Calculated properties

| formula | symmetry | system | method | remark | magnetization M [μ_B/atom] | experimental value |
|---|---|---|---|---|---|---|
| (110) HfFe2Ge surface | Fm-3m, no. 225 | 4.2 Å thick | DFT (PBEsol) | doubtful | 0.38 | - |
| (11-20) Ru2CoNi surface | R-3m, no. 166 | 7.8 Å thick | HSE06 hybrid DFT | - | 1.40 | - |
| Mn2Fe3Al4 | P-3m1, no. 164 | - | DFT (PBEsol) | - | 0.70 | - |
| Co3In2O8 | C2/m | (110) surface, 9.9 Å film | r2SCAN meta-GGA | - | 0.18 | - |
| FeIr2Pt | I-4m2, no. 119 | - | HISS | - | 1.04 | - |
| Fe2Ru4InGa | P4/mmm, no. 123 | - | TM | - | 0.80 | - |
| K3ReH6 | Fm-3m, no. 225 | - | optB88-vdW | - | 0.20 | - |
| Rb2CuCl2Br2 | Cmce, no. 64 | - | r2SCAN meta-GGA | - | 0.14 | - |
| NaNiO2 | Pmmn | (100) surface, 4.2 Å film | HSE06 hybrid DFT | - | 0.58 | - |
| DyMn2Ge2 | I4/mmm, no. 139 | - | DFT (PBEsol) | - | 1.72 | - |
| (110) MnNi2Zn surface | Fm-3m, no. 225 | 6.0 Å thick | HISS | - | 1.42 | - |
| Rb3CrH6 | Fm-3m | (110) surface, 6.2 Å film | DFT (PBEsol) | - | 0.30 | - |
| (001) CoNi2 surface | Immm, no. 71 | 7.3 Å thick | r2SCAN meta-GGA | - | 1.10 | - |
| (0001) CoPd surface | R-3m, no. 166 | 8.4 Å thick | GAM | - | 1.08 | - |
| (110) Fe3Pt2Ni surface | P4/mmm, no. 123 | 3.7 Å thick | HSE06 hybrid DFT | - | 1.97 | - |
| (10-10) EuHgPb surface | P6_3mc, no. 186 | 8.6 Å thick | HSEsol | - | 2.39 | - |
| CrSeI | Pmmn, no. 59 | two-dimensional (2D) nanosheet, number of layers: 1 | r²SCAN+rVV10 | - | 1.00 | - |
| Mn2AlO6 | - | slab cut parallel to the (10-10) plane, with a thickness of about 8 Å, orientation given in the ordered crystal's own axes | DFT (PBEsol) | - | 0.56 | - |
| (100) GdPt2Si2 surface | P4/nmm, no. 129 | 8.3 Å thick | BEEF-vdW | - | 1.40 | - |
| MnCo3 | I4/mmm, no. 139 | - | PBEsol+SOC | doubtful | 0.01 | Co0.75Mn0.25 (alloy, Fm-3m): saturation moment per atom 0.5 μB (magnetisation) |
| RuAl8 | - | slab cut parallel to the (100) plane, ~13 Å slab cut parallel to {110} of the cubic parent structure, with Co occupying the outermost Al sites | r2SCAN meta-GGA | - | 0.42 | - |
| FeCo2B4 | Immm, no. 71 | - | r²SCAN+rVV10 | - | 0.37 | - |
| (100) Fe2RhAu surface | I4/mmm, no. 139 | 3.8 Å thick | r2SCAN meta-GGA | doubtful: this method may have relaxed the cell to another structure than the given one | 1.91 | - |
| UBi2 | P4/nmm | (100) surface, 11.0 Å film | EV93 | not the ground state | 0.73 | - |
| (110) NaCl-type erbium monosulfide surface | - | 9.7 Å thick | DFT (PBEsol) | not the ground state | 1.16 | - |
| (10-10) potassium chromium disulfide surface | P-3m1, no. 164 | 9.3 Å thick | SCAN+rVV10 | - | 0.75 | - |
| Mn4CoAl5 | P4/mmm, no. 123 | - | r2SCAN meta-GGA | - | 1.05 | - |
| (110) IrCo2Al surface | P4/mmm, no. 123 | 9.2 Å thick | r²SCAN+rVV10 | - | 1.02 | - |
| plutonium(III) oxysulfide | P-3m1, no. 164 | - | HSE06 hybrid DFT | - | 2.00 | - |
| (101) Mn3Ni2 surface | P4/mmm, no. 123 | 10.8 Å thick | HSE06 hybrid DFT | - | 2.89 | - |
| MnFePt6Ni | Fmm2, no. 42 | - | HSE06 hybrid DFT | - | 1.18 | - |
| (10-10) Fe7GaAl4 surface | P-3m1, no. 164 | 7.0 Å thick | DFT-LDA | doubtful: the cells may differ in a second way, such as a distortion that only some of them made, so their differences needn't come from the stated change | 1.19 | - |